Computed values

With PET-OMAD-S (machine-learned potential), we obtain for NaHg [Pm-3m] an average volume per atom of 24.4 A^3/atom. Experimentally, NaHg (Cmcm) has a volume of 25.26 Å³/atom (diffraction).

With r2SCAN+D3(BJ), we obtain for 3R-MoSe2 [R3m] an electron effective mass of 0.61 m_0. In the lab, MoSe2 (P63/mmc) shows an electron mass of 0.8 m_e (monolayer).

Calculations on CuBSeS [P-4] with SCAN (remark: doubtful: it includes the strain energy of another functional's geometry) yield a ΔHf of -0.31 eV per atom.

With rVV10, we obtain for C2H6Cl5TaTe [Cmc21] (at 3 GPa) a computed direct band gap of 1.530 eV.

With B3PW91, we obtain for CaInAlSe4 [I-4] (biaxial ε∥ = +1%, (100) plane) a computed VBM–CBM gap of 3.57 eV.

With r2SCAN+D3(BJ), we obtain for C10H6S2 [P-1] (at 0.5 GPa) (remark: doubtful) a hole conductivity effective mass (directional harmonic mean) of 2.841 m_0.

With HISS, we obtain for C8H8OS2 [P-1] (+1.5% biaxial strain in the (001) plane) a computed direct band gap of 3.120 eV and a hole conductivity effective mass (directional harmonic mean) of 3.979 m_0.

With r2SCAN+D3(BJ), we obtain for NbSn2S6 [C2/m] (+3% uniaxial strain along [001]) an average volume per atom of 22.6 A^3/atom.

With PET-OMat-S (machine-learned potential), we obtain for Cr2NbWN4 [P3m1] a lowest zone-center optical phonon frequency (negative if imaginary) of 39.03 cm⁻¹.

With GFN1-xTB (tight binding), we obtain for B5P2As2Sb [R3m] a c44 of 103.8 GPa, a Poisson's ratio (Voigt–Reuss–Hill average) of 0.190, a calculated Vickers hardness (empirical relation) of 17.80 GPa, an isotropic aggregate VP of 7.974 km s⁻¹, a polycrystalline shear wave velocity of 4.934 km s⁻¹ and a θD from the mean sound velocity of 683.9 K.

With PBEsol, we obtain for Ba2BiTaO6 [C2/m] an electron effective mass of 0.47 m_0.

Calculations on TiVO4 [C2/m] with CHGNet 0.3.0 (machine-learned potential) yield a lowest zone-center optical phonon frequency (negative if imaginary) of 85.15 cm⁻¹.